Calculated properties

According to DFT (PBEsol), ScGa₂CrO₆ (R3, #146) has a bulk modulus of 206 GPa. At the r2SCAN meta-GGA level, Y₂BiO₂ (I4/mmm, #139) shows a density of states within about 0.4 eV of the Fermi level of 0.118 states/eV per atom. Measurements on WB2 (P6/mmm) find a volume of 8.03 Å³/atom (diffraction). According to r2SCAN meta-GGA, WB2 (R-3m) has a volume of 9.1 Å³/atom. At the HISS level, the (110) surface of AuAg6Zn2 (C2/m) (11.4 Å film) shows a work function of 4.09 eV. According to HSE06 hybrid DFT, a (100) slab of LaPdZn₂Si (Imm2, #44) (t_film = 8.5 Å) has a work function of 3.30 eV. As measured, Au3Cu (Pm-3m) has a volume of 15.76 Å³/atom (diffraction). At the DFT (PBEsol) level, Au3Cu (Cmmm) shows a volume of 15.6 Å³/atom. At the r2SCAN meta-GGA level, RuCuZn₂ (R3̄m, #166) shows a formation energy of 0.00 eV/atom. At the r2SCAN meta-GGA level, a neutral Li interstitial in Ge3Si13 (Pmm2) (32-atom cell, Ge-rich) (remark: doubtful: it includes the strain energy of another functional's geometry) shows a formation energy of 0.28 eV.